Computed values

At the GW (G0W0 from PBE) level, cubic perovskite lead metastannate (P = 4 GPa, initial structure Pm-3m) shows a calculated energy band gap of 3.07 eV. In experiments on PbSnO3 (Fd-3m) at ambient pressure, the band gap is 2.8 eV (powder, UV-vis diffuse reflectance).
According to PBEsol+SOC, a sheet of HfSnSSe3 has a WF of 5.84 eV.
At the GGA-PBE level, Sn$_{2}$ZrHfSe$_{8}$ in C2 (remark: doubtful) shows a harmonic mean of the directional hole effective masses of 0.661 mₑ.
According to MACE-MPA-0 (machine-learned potential), cubic perovskite yttrium orthoaluminate (2.5 GPa) has a V/N of 10.1 A^3/atom. Experimentally, YAlO3 (P63/mmc) at ambient pressure has a volume of 12.34 Å³/atom (diffraction).
At the MACE-MPA-0 (machine-learned potential) level, LaGdCuO4 in I4mm shows a bulk elastic modulus of 136 GPa.
According to GGA-PBEsol, zirconium monoarsenide in Fm$\bar{3}$m has a V/N of 20.0 A^3/atom. When ZrAs (P63/mmc) is measured, the volume is 20.16 Å³/atom (diffraction).
At the PBEsol+D3(BJ)-ATM level, Na$_{4}$SiGeO$_{6}$ in Cm (9 GPa) shows a V/N of 11.7 A^3/atom.
According to GLLB-SC, MoWSe$_{2}$Te$_{2}$ in P3m1 (applied [11$\bar{2}$0]–[0001] shear of +2.25%) (remark: doubtful: the differences between the cells may be largely numerical noise or rounding) has an effective mass of electrons of 0.47 mₑ.